Calculations on TaPbS$_{2}$ (P6$_{3}$/mmc, hexagonal) with PBE (remark: doubtful) yield a density of states within about 0.2 eV of the Fermi level of 0.370 states/eV per atom.
Calculations on a freestanding sheet of TiSnS$_{2}$Se$_{2}$ (under an in-plane biaxial strain of +1%) with LDA yield a density of states within about 0.2 eV of the Fermi level of 0.164 states/eV per atom, an energy relative to the unstrained cell of 1.768 meV/atom and a mean in-plane stress, positive in tension of 0.843 N/m.
With PBEsol, we obtain for PdNi (R-3m) a density of states within about 0.2 eV of the Fermi level of 1.677 states/eV per atom, a mean Fermi velocity of 2.791 10⁵ m/s, a spin polarisation near the Fermi level of -78.64 % and a largest spin moment on one atom of 0.855 μB.
Calculations on ScNbMo2Fe2 (Imm2) (-1% uniaxial strain along [010]) with TPSS yield a density of states within about 0.2 eV of the Fermi level of 1.066 states/eV per atom.
With LDA (VWN), we obtain for SnGe (I-4m2, tetragonal) a density of states within about 0.2 eV of the Fermi level of 0.434 states/eV per atom and a mean Fermi velocity of 12.44 10⁵ m/s.
Calculations on GePb8C (Imm2) with r²SCAN yield a density of states within about 0.2 eV of the Fermi level of 0.380 states/eV per atom.
Calculations on Sc$_{2}$In (P6$_{3}$/mmc, hexagonal) with WC yield a density of states within about 0.2 eV of the Fermi level of 1.472 states/eV per atom.
With PBE, we obtain for Cu (copper) a density of states within about 0.2 eV of the Fermi level of 0.298 states/eV per atom, a mean Fermi velocity of 10.90 10⁵ m/s, a shear modulus (Hill average) of 47.84 GPa, a Young's modulus (Hill average) of 128.2 GPa, an elastic constant C11 of 167.0 GPa and an elastic constant C12 of 117.4 GPa. When Cu (Fm-3m) is measured, the shear modulus is 46.4 GPa (annealed), the Young's modulus is 124 GPa (fcc), the C11 is 168.4 GPa (single crystal, 300 K, adiabatic) and the C12 is 121 GPa (single crystal, 300 K).
With LDA (VWN), we obtain for Fe4Co3Ni (I4/mmm) a density of states within about 0.2 eV of the Fermi level of 1.157 states/eV per atom, a spin polarisation near the Fermi level of -72.52 % and a largest spin moment on one atom of 2.717 μB.
With PBE, we obtain for TaNb$_{2}$V$_{2}$N$_{5}$ (R3m, rhombohedral) (under an applied pressure of 4 GPa) a density of states within about 0.2 eV of the Fermi level of 0.630 states/eV per atom.
Calculations on TiCoNi$_{2}$Al$_{2}$ (P3m1, trigonal) (+3% equibiaxial strain in (0001), other strain components zero) with PBE yield a density of states within about 0.2 eV of the Fermi level of 0.853 states/eV per atom, an energy relative to the unstrained cell of 25.87 meV/atom and a mean in-plane stress, positive in tension of 10.60 GPa.
Calculations on LaGdV$_{2}$O$_{6}$ (P4/mmm, tetragonal) with r²SCAN (remark: not the ground state; doubtful) yield a density of states within about 0.2 eV of the Fermi level of 0.872 states/eV per atom, a spin polarisation near the Fermi level of 33.86 % and a largest spin moment on one atom of 6.949 μB.
With WC, we obtain for NiZnGa$_{4}$ (C2/m, monoclinic) a density of states within about 0.2 eV of the Fermi level of 0.320 states/eV per atom.
With r²SCAN, we obtain for Ba$_{2}$RuNbO$_{6}$ (P4/mmm, tetragonal) (+3% equibiaxial strain in (001), other strain components zero) a density of states within about 0.2 eV of the Fermi level of 0.245 states/eV per atom, a spin polarisation near the Fermi level of -62.75 % and a largest spin moment on one atom of 1.066 μB.
Calculations on AuLiSe (P4/mmm, tetragonal) with WC yield a density of states within about 0.2 eV of the Fermi level of 0.309 states/eV per atom and a mean Fermi velocity of 6.470 10⁵ m/s.
Calculations on Li$_{3}$PAs$_{2}$Cl$_{2}$ (Fmm2, orthorhombic) (under an applied pressure of 3 GPa) with revPBE (remark: doubtful) yield a density of states within about 0.2 eV of the Fermi level of 0.162 states/eV per atom.
Calculations on NiAs-type nickel monotelluride with PBE yield a density of states within about 0.2 eV of the Fermi level of 0.590 states/eV per atom and a mean Fermi velocity of 5.000 10⁵ m/s.
With LDA, we obtain for Cd$_{5}$Sn (R32, rhombohedral) ((0001)-plane biaxial strain: +2%) a density of states within about 0.2 eV of the Fermi level of 0.420 states/eV per atom.
With PBE, we obtain for a sheet of ReSeTe a density of states within about 0.2 eV of the Fermi level of 0.293 states/eV per atom.
With PBEsol, we obtain for MnCoPt$_{6}$ (P4/mmm, tetragonal) a density of states within about 0.2 eV of the Fermi level of 1.198 states/eV per atom, a spin polarisation near the Fermi level of -24.06 % and a largest spin moment on one atom of 3.691 μB.
With rev-vdW-DF2, we obtain for VPt2Se6 (P-3m1) (on the lattice of TaPt2Se6) a density of states within about 0.2 eV of the Fermi level of 0.336 states/eV per atom, a spin polarisation near the Fermi level of 71.35 % and a largest spin moment on one atom of 1.408 μB.
With rSCAN, we obtain for Nb6PtAu (Pm-3) (-1.6% biaxial strain in the (001) plane) a density of states within about 0.2 eV of the Fermi level of 1.143 states/eV per atom.
Calculations on Cu3Au-type PaIr$_{3}$ ((001)-plane biaxial strain: +2.4%) with optB86b-vdW yield a density of states within about 0.2 eV of the Fermi level of 0.523 states/eV per atom, a mean Fermi velocity of 5.781 10⁵ m/s, an energy relative to the unstrained cell of 24.68 meV/atom and a mean in-plane stress, positive in tension of 9.435 GPa.
Calculations on ThCr2Si2-type Co$_{2}$TlS$_{2}$ (I4/mmm, tetragonal) with PBE yield a density of states within about 0.2 eV of the Fermi level of 0.660 states/eV per atom, a spin polarisation near the Fermi level of 29.12 %, a largest spin moment on one atom of 0.790 μB, a Drude plasma energy (mean over directions) of 3.502 eV, a Drude plasma energy (in the basal plane) of 4.095 eV and a Drude plasma energy (along c) of 1.803 eV. Measurements on Co2TlS2 (I4/mmm) find an ordered moment of 0.82 μB (for Co, saturated moment per Co).